Calculated properties

As measured, SnF2 (P212121) has a volume of 18.11 Å³/atom (diffraction). GGA-PBEsol predicts that orthorhombic tin(II) fluoride has a volume of 17.5 Å3/atom.